Calculated properties

Formula & Symmetry & System & Method & Remark & Result & measured \\
\hline
CrTi$_{4}$N$_{5}$ & R-3m, No. 166 & at 3 GPa & WC & - & net magnetization 0.20 Bohr magnetons per atom & - \\
B2NP & P-6m2 & - & r2SCAN & doubtful: it includes the strain energy of another functional's geometry & enthalpy of formation 0.13 eV/atom & - \\
AuPd$_{6}$Mg & P4/mmm, No. 123 & +1.5% biaxial strain in the (110) plane & PBEsol & - & lattice parameter along the a axis 3.913 Å; c 7.965 Å; density ρ 11.71 g/cm³; average nearest-neighbor distance ⟨d$_{NN}$⟩ 2.727 Å; minimum distance from Pd to its nearest neighbors 2.727 Å; longest Pd–neighbour distance in the first coordination sphere 2.805 Å & - \\
SnMg$_{6}$S$_{4}$Te$_{3}$ & Immm, No. 71 & - & PET-OMAD-S+D3(BJ) (machine-learned potential) & - & volume 21.0 Å³/atom & - \\
Al$_{5}$Y$_{2}$BN$_{8}$ & P3m1, No. 156 & at 9 GPa & HSE06 & - & computed VBM–CBM gap 2.73 eV & - \\
ScInZn$_{3}$O$_{6}$ & R3m, No. 160 & +2% uniaxial strain along [11-20] & PET-OMAD-S (machine-learned potential) & - & strain-induced change in total energy 1.989 meV per atom; stress along the uniaxial loading direction (positive for tension) 2.538 GPa & - \\
cubic strontium titanate & - & -3% biaxial strain in the (111) plane & GLLB-SC & - & m$_{e}$* 0.70 m_e & SrTiO3 (Pm-3m): electron mass 1.5 mₑ (a cyclotron mass, at a low temperature, by quantum oscillations, on electron-doped single crystals) \\
Ga$_{2}$SeTe$_{2}$ & R-3m, No. 166 & - & MACE-MPA-0 (machine-learned potential) & doubtful: it includes the strain energy of another functional's geometry & enthalpy of formation -0.25 eV/atom & - \\